Calculated properties

YOF (Fddd, no. 70)
functional: GW (G0W0@r2SCAN)
calculated least direct gap: 7.81 eV
quasiparticle weight at valence top: 0.79
quasiparticle weight at conduction bottom: 0.86
calculated band gap with spin-orbit coupling: 7.66 eV
calculated least direct gap with spin-orbit coupling: 7.80 eV
measured: YOF (R-3m): band gap = 7.2 eV (powder)

Tl2AgGdI6 (P-3, no. 147)
functional: r2SCAN+rVV10
calculated least direct gap: 2.20 eV
calculated band gap with spin-orbit coupling: 1.95 eV

OsC3O3Cl2 (C2/m, no. 12)
functional: HSE06 hybrid DFT
calculated least direct gap: 4.03 eV
calculated band gap with spin-orbit coupling: 3.95 eV
calculated least direct gap with spin-orbit coupling: 3.95 eV

Na10O3Br4 (I4/mmm, no. 139)
functional: r2SCAN meta-GGA
calculated least direct gap: 2.62 eV

Ru(NH3)4(HSO3)2 (P2_1/c, no. 14)
functional: r2SCAN+rVV10
calculated least direct gap: 3.03 eV

Rb2NpO2Cl4 (C2/m)
functional: HSE06 hybrid DFT
calculated least direct gap: 3.37 eV

Ag2BeSnTe4 (I-42m, no. 121)
functional: HSE06 hybrid DFT
calculated least direct gap: 0.31 eV
calculated band gap with spin-orbit coupling: 0.07 eV
calculated least direct gap with spin-orbit coupling: 0.07 eV

Cs5TaO4F2 (Amm2)
functional: r2SCAN+rVV10
calculated least direct gap: 4.10 eV
calculated band gap with spin-orbit coupling: 4.10 eV